DFT (r2SCAN) predicts that NaCo2Ga3O8 [Pmna] has a magnetic moment of 0.00 μB/atom. Experiment gives unstrained H4FeO2Cl2 (C2/m) a saturation moment per atom of 0.4722 μB (in a saturating field, 4 K, static-field magnetization). DFT (PBE) predicts that rokühnite (H₄FeO₂Cl₂) ((010)-plane biaxial strain: +1.5%) has a magnetic moment of 0.44 μB/atom. vdW-DF predicts that Fe₄CoPtNi₂ [P4/mmm] has a magnetic moment of 1.68 μB/atom. DFT (r2SCAN) gives a freestanding sheet of VSe₂ (uniaxial Δa/a0 = +1%, with a the shortest lattice vector) (remark: not the ground state; doubtful) a magnetic moment of 0.32 μB/atom. DFT (r2SCAN) gives CrSn₂ [P6₄22] (remark: not the ground state) a magnetic moment of 1.20 μB/atom. PBE+U predicts that Gd₄Pt₁₅Pd [P4/mmm] has a magnetic moment of 1.41 μB/atom. DFT (r2SCAN) predicts that MnCrB₇C [Pm] has a magnetic moment of 0.07 μB/atom. DFT (PBE) gives ScVSn₂ [Pmn2₁] (ferromagnetically ordered) a magnetic moment of 0.36 μB/atom. DFT (r2SCAN) gives BaCoF₄ [Cmc2₁] ((001)-plane biaxial strain: +1%) a magnetic moment of 0.50 μB/atom. In experiments on unstrained NaFeO2 (R-3m), the saturation moment per atom is 1.25 μB (in a saturating field, pulsed-field magnetization to 25 T). AM05 predicts that NaFeO₂ [C2/m] (+2.4% biaxial strain in (100), no Poisson relaxation) has a magnetic moment of 0.00 μB/atom. DFT (PBE) predicts that Fe₃Ni [Pm-3m] (lattice fixed to that of Fe₃Pd) has a magnetic moment of 2.18 μB/atom. DFT (PBEsol) predicts that CoAgAl2 [P4/mmm] (-1.2% biaxial strain in the (001) plane) has a magnetic moment of 0.12 μB/atom.